formula & symmetry & functional & bulk elastic modulus [GPa] & experimental value \\
\hline
tetragonal OSr$_4$Zn$_2$ & #129 & r2SCAN meta-GGA & 30 & - \\
cubic GdH$_6$NaRb$_2$ & #225 & r2SCAN+rVV10 & 20 & - \\
cubic N$_4$ThY$_3$ & #221 & r2SCAN meta-GGA & 175 & - \\
trigonal Al$_4$In$_2$O$_9$ & #165 & r2SCAN meta-GGA & 224 & - \\
GeS2 & P42/nmc & r2SCAN+rVV10 & 35 & GeS2 (amorphous): bulk modulus = 13.5 GPa \\
tetragonal FSSc & #131 & r2SCAN meta-GGA & 97 & - \\
1T-VSe2 & P-3m1 & r2SCAN+rVV10 & 39 & bulk modulus = 46.5 GPa (1T trigonal, 300 K, high-pressure powder x-ray diffraction) \\
triclinic K$_5$Mn$_2$O$_{12}$ & #2 & r2SCAN meta-GGA & 26 & - \\